Simulation summary

Q: What does HISS give for Al substituting for Zn in Zn2TiO4 (Fd-3m) (1 in 8)?
A: The computed max. energy gap near E_F is 4.079 eV, the computed electronic gap between occupied and empty levels is 0.000 eV, the M_tot per cell is 1 μB and the max. atomic spin moment m_s is 0.390 μB.
When undoped Zn2TiO4 (cubic inverse spinel, Fd-3m) is measured, the optical gap is 3.44 eV (direct Tauc plot, phase assigned within multiphase powder, diffuse reflectance Tauc plot).

Q: What does DFT-PBEsol give for Hf incorporated on the Ba sublattice (Hf(Ba)) (site 1 of 2) in orthorhombic barium metatitanate (C2221, #20) (1 of 6 replaced)?
A: The computed max. energy gap near E_F is 2.306 eV and the computed electronic gap between occupied and empty levels is 0.000 eV.
When undoped BaTiO3 (P4mm) is measured, the band gap is 3.1 eV (single crystal).

Q: What does DFT-HSE06 give for Rh incorporated on the Zn sublattice (Rh(Zn)) in cubic spinel zinc gallium oxide (25% Rh doping)?
A: The computed max. energy gap near E_F is 2.705 eV, the computed electronic gap between occupied and empty levels is 2.705 eV, the M_tot per cell is 3 μB and the max. atomic spin moment m_s is 2.076 μB.

Q: What does DFT-PBEsol give for Sb incorporated on the Te sublattice (Sb(Te)) in trigonal CsRbTeSe (P3m1, #156) (1 of 9 replaced) (remark: doubtful: the moment doesn't fit the electron count, so bands are partly filled on this k-mesh)?
A: The computed max. energy gap near E_F is 0.326 eV and the computed electronic gap between occupied and empty levels is 0.000 eV.

Task: estimate the TASK result for TiAl2Br8 (C2/c).
Answer: computed max. energy gap near E_F 2.736 eV and computed electronic gap between occupied and empty levels 0.980 eV

Q: What does DFT-HSE06 give for P incorporated on the O sublattice (P(O)) (next to 5 Li and 1 U) in tetragonal Li4UO5 (I4/m, #87) (1 of 20 replaced) (remark: doubtful)?
A: The computed max. energy gap near E_F is 1.522 eV.

Task: estimate the DFT-HSE06 result for triclinic Pb4Sn3Te7 (P-1, #2).
Answer: computed max. energy gap near E_F 0.504 eV and computed electronic gap between occupied and empty levels 0.504 eV

Q: What does DD-RSH-CAM give for Be incorporated on the Si sublattice (Be(Si)) in hexagonal silicon(IV) oxide (P6322, #182) (1 of 12 replaced) (remark: doubtful: the cell's symmetry or starting geometry may have kept it from a lower structure)?
A: The computed max. energy gap near E_F is 4.688 eV, the computed electronic gap between occupied and empty levels is 3.702 eV and the max. atomic spin moment m_s is 0.559 μB.
As measured, undoped SiO2 (quartz, P3121) has a band gap of 9.0 eV (approximate).

Q: What does HSE06+D3(BJ) give for Te substituting for O in HgO (P3221) (1 in 12)?
A: The computed max. energy gap near E_F is 1.851 eV and the computed electronic gap between occupied and empty levels is 1.851 eV.
As measured, undoped HgO (Pnma) has a band gap of 2.2 eV (at an unstated temperature).

Task: estimate the DFT-HSE06 result for tetragonal PbSn4S5 (I4, #79).
Answer: computed max. energy gap near E_F 0.580 eV and computed electronic gap between occupied and empty levels 0.580 eV

Task: estimate the revM06 result for a neutral Se vacancy in CuAlSeTe (I212121) (32-atom cell).
Answer: computed max. energy gap near E_F 3.498 eV and computed electronic gap between occupied and empty levels 3.498 eV

Q: What does B1WC give for In incorporated on the Ga sublattice (In(Ga)) in chalcopyrite silver gallium ditelluride (1 of 8 replaced)?
A: The computed max. energy gap near E_F is 1.052 eV and the computed electronic gap between occupied and empty levels is 1.052 eV.
In the lab, undoped AgGaTe2 (I-42d) shows a band gap of 1.32 eV.

Task: estimate the HISS result for Se incorporated on the Zn sublattice (Se(Zn)) in ilmenite-type zinc metagermanate (1 of 8 replaced) (remark: doubtful).
Answer: computed max. energy gap near E_F 3.357 eV

Task: estimate the DFT-r2SCAN result for Al incorporated on the Te sublattice (Al(Te)) (site 1 of 5) in rhombohedral Ga7Te10 (R32, #155) (1 of 20 replaced).
Answer: computed max. energy gap near E_F 0.718 eV and computed electronic gap between occupied and empty levels 0.000 eV

Task: estimate the DFT-PBEsol result for a neutral Sn-on-Ti antisite (Sn(Ti)) in orthorhombic Ba3Ti2SnO9 (Cmm2, #35) (cell size N_atoms = 30).
Answer: computed max. energy gap near E_F 2.845 eV and computed electronic gap between occupied and empty levels 2.845 eV

Q: What does HSE06+D3(BJ) give for Se incorporated on the Te sublattice (Se(Te)) in trigonal ordered MoS1.5Te0.5 (P-3m1, #164) (1 of 6 replaced)?
A: The computed max. energy gap near E_F is 0.783 eV and the computed electronic gap between occupied and empty levels is 0.783 eV.